Computed values

TiRh3Ga2 (P-3m1)
functional: r2SCAN
calculated Eg: 0.00 eV

LuNiAs (F-43m)
functional: r2SCAN
shear modulus: 63 GPa
Young's modulus of elasticity: 159 GPa

orthorhombic CaRh₃Ge₂ (Imma), (011) slab
functional: r2SCAN
γ_surf: 1.66 J/m^2

Cs20BiAs3S16F8 (P1)
functional: HSEsol
calculated smallest valence-to-conduction band separation at the same k-point: 2.48 eV
calculated band gap with SOC: 2.52 eV
calculated density: 3.65 g/cm^3
E_hull (compound itself excluded from the hull): 54 meV atom⁻¹

cubic RbBaScMoO₆ (F-43m), (110) slab
functional: r2SCAN
γ_surf: 1.00 J/m^2

triclinic MnP₂O₇ (P-1)
functional: r2SCAN+U
heat of formation: -2.25 eV/atom

hexagonal V₆MoS₁₄ (P6₃/m), (0001) slab
functional: r2SCAN+D4
E_vac − EF: 6.11 eV

Li2SnTeO6 (Pnn2)
functional: r2SCAN+rVV10
calculated density: 5.48 g/cm^3
E_hull (compound itself excluded from the hull): -12 meV atom⁻¹
atomization energy per atom: 4.44 eV/atom

triclinic GdGa₁₈B₅N₂₄ (P1)
functional: r2SCAN
volume: 10.4 Å3/atom

rhombohedral KBa₃CdAsS₃ (R3m)
functional: r2SCAN
shear modulus: 15 GPa
Young's modulus of elasticity: 39 GPa

tetragonal BeSb₂O₆ (P4₂/mnm)
functional: HSE06
heat of formation: -1.58 eV/atom

tetragonal CaZn(CO₃)₂ (P-42₁m)
functional: PBEsol, at the ground state's structure
Ce(III) 5d level depth below EC (est.): 0.77 eV

monoclinic Ba₂NiPd₂PtTl₂In₂ (Pm), (101) slab, ISPIN = 1
functional: r2SCAN
γ_surf: 0.73 J/m^2

monoclinic ZrSnN₂ (P2/m)
functional: HSE06
calculated Eg: 1.51 eV

orthorhombic Li₃Ti₃W₅Os₅Ir₃Si₈ (Amm2), (010) slab
functional: r2SCAN
E_vac − EF: 3.45 eV

monoclinic K₂Ge₂SiO₇ (P2₁)
functional: r2SCAN+rVV10
volume: 14.7 Å3/atom

tetragonal MgSnAs₂ (P-4m2)
functional: r2SCAN
calculated density: 4.42 g/cm^3
E_hull (compound itself excluded from the hull): 20 meV atom⁻¹
atomization energy per atom: 3.07 eV/atom

hexagonal ordered InSe₀.₇₅S₀.₂₅ (P6₃mc)
functional: r2SCAN+rVV10
total magnetic moment per atom: 0.00 μB per atom

orthorhombic Ga₂VO₄(AsO₄) (Amm2)
functional: r2SCAN
B0: 105 GPa

tetragonal KBa₂Au₄ (I-42d), (100) slab
functional: r2SCAN
γ_surf: 0.42 J/m^2

GaTi4Ge2SbO16 (Pmma)
functional: r2SCAN+rVV10
calculated density: 5.29 g/cm^3
E_hull (compound itself excluded from the hull): 60 meV atom⁻¹
atomization energy per atom: 5.87 eV/atom

monoclinic ZrSi₃S₈ (P2₁/c), fluorine on the sulfur site
functional: the study of a defect in HSE06 (with r2SCAN+rVV10's lattice and size correction)
depth of the deepest CTL from the closest band edge (HSE06 hybrid functional): 0.19 eV
fluorine donor binding energy below the conduction band edge with the HSE06 hybrid functional: 0.19 eV

trigonal Pb₃CdI₈ (P3m1)
functional: HSE06
calculated smallest valence-to-conduction band separation at the same k-point: 1.90 eV

tetragonal FeCo₂Pd₃ (P4/mmm), (001) slab
functional: r2SCAN
γ_surf: 1.71 J/m^2

rhombohedral Ho₇FeI₁₂ (R-3)
functional: r2SCAN+rVV10
remark: 4f moments left out; the magnetic order is undecided
total magnetic moment per atom: 0.05 μB per atom

tetragonal AgAlSnS₄ (I-4)
functional: HSE06
calculated Eg: 2.79 eV

Ti2W2AlC3 (P63/mmc)
functional: PBEsol
shear modulus: 155 GPa
Young's modulus of elasticity: 387 GPa

hexagonal Sr₃GaN₃ (P6₃/m)
functional: r2SCAN
calculated density: 4.63 g/cm^3
E_hull (compound itself excluded from the hull): -30 meV atom⁻¹
atomization energy per atom: 4.02 eV/atom
experimental value: density 4.616 g/cm³ (hexagonal, 235 K, X-ray density)

hexagonal DyPdIn (P-62m), (11-21) slab
functional: r2SCAN
r2SCAN-calculated energy of nondissociative adsorption of CH₄: -0.22 eV

rhombohedral magnesium aluminate (R-3m)
functional: r2SCAN
volume: 10.4 Å3/atom
experimental value: MgAl2O4 (Fd-3m): volume 9.42 Å³/atom (diffraction)

CsErS2 (R-3m), (10-14) surface
functional: r2SCAN
γ_surf: 0.35 J/m^2

WMo2O6 (P42/mnm)
functional: r2SCAN+U
calculated Eg: 1.51 eV